delafossite YCuO2 [R-3m], +1% biaxial strain in the (11-20) plane | r2SCAN meta-GGA (remark: without LO-TO splitting) | top zone-centre optical mode: 663 cm⁻¹
orthorhombic Sc5InN6 [Pmmm] | DFT (PBEsol) (remark: without LO-TO splitting) | top zone-centre optical mode: 631 cm⁻¹
tetragonal RbCdAs [P4/nmm] | PET-MAD-S 1.6 (machine-learned potential) (remark: without LO-TO splitting) | top zone-centre optical mode: 169 cm⁻¹
tetragonal ZrCuGa2 [P4/nmm] | DFT (PBEsol) (remark: without LO-TO splitting) | top zone-centre optical mode: 254 cm⁻¹
rhombohedral CsClF6 [R-3], +0.8% biaxial strain in the (0001) plane | r2SCAN+D3(BJ)-ATM (remark: without LO-TO splitting) | top zone-centre optical mode: 578 cm⁻¹
tetragonal V4GaGe [P4/mmm] | r2SCAN meta-GGA (remark: without LO-TO splitting) | top zone-centre optical mode: 335 cm⁻¹
rhombohedral Nb3ReS8 [R3m] | GFN1-xTB (tight binding) (remark: doubtful: it relaxed to a cell whose proportions differ from the given one's by over 8%; without LO-TO splitting) | top zone-centre optical mode: 375 cm⁻¹
CaF2-type platinum dialuminide, +1.12% shear strain between [001] and [110] | DFT (PBEsol) (remark: without LO-TO splitting) | top zone-centre optical mode: 298 cm⁻¹
rhombohedral ZnAl4Sb4S [R3m], +3.38% shear strain between [0001] and [1-100] | r2SCAN meta-GGA (remark: without LO-TO splitting) | top zone-centre optical mode: 438 cm⁻¹
hexagonal BaAgP [P-6m2] | DFT (PBEsol) (remark: without LO-TO splitting) | top zone-centre optical mode: 233 cm⁻¹
YMg5Pd3Zn3 [Imm2] | DFT (PBEsol) (remark: without LO-TO splitting) | top zone-centre optical mode: 280 cm⁻¹
orthorhombic Mn2Co3Al [Cmmm], +1.5% biaxial strain in the (100) plane | r2SCAN meta-GGA (remark: without LO-TO splitting) | top zone-centre optical mode: 374 cm⁻¹
trigonal MgCdS2 [P3m1] | CHGNet 0.3.0+D3(BJ) (machine-learned potential) (remark: without LO-TO splitting) | top zone-centre optical mode: 276 cm⁻¹
tetragonal WTi5C3N3 [P4mm] | DFT (PBEsol) (remark: without LO-TO splitting) | top zone-centre optical mode: 648 cm⁻¹
AlPO4 [Cmmm] | DFT (PBEsol) (remark: without LO-TO splitting) | top zone-centre optical mode: 906 cm⁻¹
monoclinic MgPb2SnS4 [P2/m], -1.2% uniaxial strain along [100] | DFT (PBEsol) (remark: without LO-TO splitting) | top zone-centre optical mode: 243 cm⁻¹
InAl3As4 [Pmm2] | r2SCAN+D3(BJ)-ATM (remark: without LO-TO splitting) | top zone-centre optical mode: 382 cm⁻¹
Sr2AgAuO4 [C2/m], +1% biaxial strain in the (100) plane | DFT-LDA (remark: without LO-TO splitting) | top zone-centre optical mode: 560 cm⁻¹
hexagonal NbNi6Si [P-6m2] | DFT (PBEsol) (remark: without LO-TO splitting) | top zone-centre optical mode: 304 cm⁻¹
trigonal Ga3AlAs2Sb2 [P3m1], -3% biaxial strain in the (11-20) plane, other dimensions held | optPBE-vdW (remark: without LO-TO splitting) | top zone-centre optical mode: 359 cm⁻¹
monoclinic PtCu2Al2 [Cm] | EAM (force field) (remark: without LO-TO splitting) | top zone-centre optical mode: 309 cm⁻¹
tetragonal MgBeSn2As4 [I-4] | DFT (PBEsol) (remark: without LO-TO splitting) | top zone-centre optical mode: 497 cm⁻¹
Sc2ZrN3 [I4/mmm] | DFT (PBEsol) (remark: without LO-TO splitting) | top zone-centre optical mode: 580 cm⁻¹
orthorhombic SiGe [Amm2] | DFT (PBEsol) (remark: without LO-TO splitting) | top zone-centre optical mode: 469 cm⁻¹; vs measured: Si0.5Ge0.5 (diamond-type random alloy, Fd-3m): highest zone-centre phonon 490 cm⁻¹ (film, 300 K, Raman scattering)